trigonal AlSc<sub>5</sub>N<sub>6</sub> in No. 157, in the unit cell of Ga<sub>5</sub>AlN<sub>6</sub> | GGA-PBE | computed minimum direct band gap 3.065 eV
zinc-blende InP in F-43m, +1% biaxial strain in the (001) plane | GLLB-SC | computed minimum direct band gap 1.345 eV [measured: unstrained InP (F-43m): band gap 1.34 eV (298 K)]
zinc-blende Si<sub>0.5</sub>Ge<sub>0.5</sub>, +1.2% (110) biaxial strain | GW (G0W0@PBEsol) | computed minimum direct band gap 2.212 eV
tetragonal ZnCdMg<sub>2</sub>S<sub>4</sub> in No. 121, +1.2% (001) biaxial strain | LDA | computed minimum direct band gap 2.029 eV
wurtzite ZnS in No. 186 | r²SCAN | computed minimum direct band gap 2.821 eV [measured: band gap 3.91 eV (2H, 2 K, gap at Gamma)]
monoclinic W<sub>2</sub>ZnCdO<sub>8</sub> in No. 3 | HSE06@PBE | computed minimum direct band gap 4.737 eV
monoclinic ordered Hg<sub>0.5</sub>Zn<sub>0.5</sub>S in No. 3, +2.4% axial strain along [001] at fixed cross-section | GGA-PBEsol | computed minimum direct band gap 0.458 eV
Ga4AlN5 in I-4m2 | revPBE | computed minimum direct band gap 1.973 eV [measured: Al0.2Ga0.8N (alloy, P63mc): optical gap 3.88 eV (film, n-type, on sapphire, from transmission cut-off near 320 nm, nominal composition, optical transmission)]
tetragonal Sr<sub>2</sub>H<sub>2</sub>ClBr in No. 99 | GW (G0W0@PBE) | computed minimum direct band gap 5.901 eV
MgZnO2 in R-3m | GGA-PBEsol | computed minimum direct band gap 2.667 eV [measured: MgZnO2 (alloy, P63mc): band gap 4.5 eV (film)]
nitratine (NaNO<sub>3</sub>) in No. 167 | LDA | computed minimum direct band gap 3.368 eV
tetragonal BiLi<sub>2</sub>SbO<sub>6</sub> in No. 83 | SCAN (remark: doubtful: the gap is so narrow that the bands may be crossed or inverted) | computed minimum direct band gap 0.740 eV